Q: What does Boltzmann equation in the hybrid HSE06, with S's mass set to 127.6 give for RhBiS (space group P2₁3) (temperature: 300, mass of: S, mass: 127.6)?
A: The mean lattice thermal conductivity at 300 K by the Boltzmann equation in HSE06, with one element's mass changed is 10.65 W/(m K), the lattice thermal conductivity in its best direction at 300 K by the Boltzmann equation in HSE06, with one element's mass changed is 10.65 W/(m K), the lattice thermal conductivity in its worst direction at 300 K by the Boltzmann equation in HSE06, with one element's mass changed is 10.65 W/(m K), the ratio of the best direction's lattice thermal conductivity to the worst's at 300 K by the Boltzmann equation in HSE06, with one element's mass changed is 1.00, the mean lattice thermal conductivity with one isotope of each element at 300 K by the Boltzmann equation in HSE06, with one element's mass changed is 10.72 W/(m K) and the mean width of the phonons, as a share of their frequency, at 300 K by the Boltzmann equation in HSE06, with one element's mass changed is 0.44 %.

Task: estimate the r2SCAN meta-GGA result for Er3CSe2 (space group Immm) (remark: 4f moments left out).
Answer: magnetic moment 0.00 μB per atom

Q: What does a photodiode's simulation (drift-diffusion, with HSE06's gap and AMSET on r2SCAN's bands) give for α-quartz-type GaAsO₄?
A: The photodiode bandwidth is 11.56 GHz, the bandwidth-efficiency product is 11.56 GHz, the saturation current density is 1062.7 A/cm² and the quantum efficiency at 193 nm is 100 %.

Q: What does HSE06 hybrid DFT give for matlockite (PbClF) (space group P4/nmm)?
A: The computed band gap is 4.52 eV.
Measurements on it find a band gap of 5.2 eV (single crystal, reflection spectroscopy).

Q: What does r2SCAN meta-GGA give for CaV4Se8 (space group F-43m)?
A: The volume is 22.9 Å³ per atom.

Q: What does r2SCAN meta-GGA give for Y₂CaO₄(100) surface (space group Fd3̄m)?
A: The surface energy is 1.08 J/m².

Task: estimate the perturbation theory (r2SCAN) result for BeCdS₂ (space group Pna2₁).
Answer: electronic permittivity, as AMSET was given it 5.3

Q: What does HSE06 hybrid DFT give for TlTeI₃ (space group P1)?
A: The formation energy is -0.35 eV per atom.

Q: What does r2SCAN+rVV10 give for C (space group Immm)?
A: The free path beyond which half of the heat is carried at 300 K by the Boltzmann equation in r2SCAN is 528.9 nm, the mean lattice thermal conductivity with one isotope of each element at 300 K by the Boltzmann equation in r2SCAN is 84.22 W/(m K) and the share of the heat-carrying phonons' scattering that is by four-phonon collisions at 300 K by the Boltzmann equation in r2SCAN is 1.0 %.

Q: What does r2SCAN meta-GGA give for Ga5As3Te3 (space group Cm) (temperature: 300)?
A: The lattice thermal conductivity along c at 300 K by the Boltzmann equation in r2SCAN is 8.55 W/(m K).

Task: estimate the r2SCAN meta-GGA result for PdSr (space group Cmcm).
Answer: bulk modulus 43 GPa

Task: estimate the r2SCAN meta-GGA result for Al₅CuZr₂ (space group Pbam).
Answer: volume 16.6 Å³ per atom

Task: estimate the r2SCAN+rVV10 result for CdAg₂SiS₄ (space group Pc).
Answer: density 4.58 g/cm³, energy above competing phases -10 meV/atom and cohesive energy 3.66 eV/atom

Task: estimate the HSE06 hybrid DFT result for MnMgTe₂ (space group R3̄m).
Answer: computed least direct gap 1.40 eV

Task: estimate the ensemble Monte Carlo (on r2SCAN's valleys corrected by HSE06) result for Zn3BeS4 (space group I-42m) (bands: hse06, direction: fastest, kelvin: 300, field: 100, length: 50).
Answer: electron mobility along the field by Monte Carlo 380 cm²/(V s)

Q: What does r2SCAN meta-GGA give for α-Li₃BN₂?
A: The volume is 9.3 Å³ per atom.
Measurements on Li3BN2 (P42/mnm) find a volume of 9.45 Å³/atom (diffraction).